PET-OMAD-S (machine-learned potential) gives Nb3CN2 (space group P-62m) a B0 of 288 GPa.

rigid-ion Morse (force field) predicts that α-quartz GeO2 (space group P3221) has a B0 of 9 GPa. Experiment gives GeO2 (P3221) a bulk modulus of 42 GPa (single crystal, from measured single-crystal elastic constants).

hybrid DFT (HSE06) gives Sr2UNiO6 (space group Fm-3m) (remark: doubtful) a B0 of 132 GPa.

PET-OMAD-S (machine-learned potential) predicts that LiCuHPS₄ (space group No. 1) has a B0 of 32 GPa.

PET-OMAD-S (machine-learned potential) gives Pd₄CuAl₃ (space group No. 123) a B0 of 158 GPa.

SevenNet-l3i5 (machine-learned potential) gives SnPbGe3Si (space group Cm) a B0 of 57 GPa.

DFT (r2SCAN) gives RbCo₂Se₂ (space group No. 139) (remark: doubtful: it relaxed to a cell whose proportions differ from the given one's by over 8%) a B0 of 40 GPa.

PET-OMat-S (machine-learned potential) gives WCo₅Al₄ (space group No. 123) a B0 of 193 GPa.

MACE-MPA-0 (machine-learned potential) predicts that K₃AuBr₂ (space group No. 71) has a B0 of 15 GPa.

PET-OMAD-S (machine-learned potential) predicts that Y2RhGa3 (space group P63/mmc) has a B0 of 94 GPa.

PET-OMat-S (machine-learned potential) gives CoAuSn₄ (space group No. 123) a B0 of 68 GPa.

hybrid DFT (HSE06) predicts that MnBe5Te6 (space group Cm) has a B0 of 56 GPa.

rVV10 gives GaGeSe (space group No. 166) a B0 of 37 GPa.

PET-OMAD-S (machine-learned potential) gives ZnCd₃Hg₄Te₈ (space group No. 8) a B0 of 41 GPa.

Stillinger-Weber (force field) gives CdZn3Se4 (space group I-42m) a B0 of 64 GPa.

DFT (PBEsol) predicts that Fe₄Co₅ (space group No. 139) has a B0 of 222 GPa.

DFT (PBEsol) gives V5Al2 (space group C2/m) a B0 of 167 GPa.

DFT (r2SCAN) gives Ta5W3 (space group Im-3m) a B0 of 244 GPa.

DFT (PBEsol) predicts that CuIn₅ (space group No. 140) has a B0 of 54 GPa.

DFT (PBEsol) predicts that Co4NiSi10 (space group I4/mmm) has a B0 of 191 GPa.

DFT (PBEsol) gives Ti4Nb2CN5 (space group C2/m) a B0 of 306 GPa.

DFT (PBEsol) gives Pb4Sn3S7 (space group R3m) a B0 of 60 GPa.

DFT (PBEsol) predicts that La4Cs4Se3STe4 (space group R3m) has a B0 of 31 GPa.

PET-OMat-S (machine-learned potential) gives Ru₃Co₇Cu₄ (space group No. 156) a B0 of 185 GPa.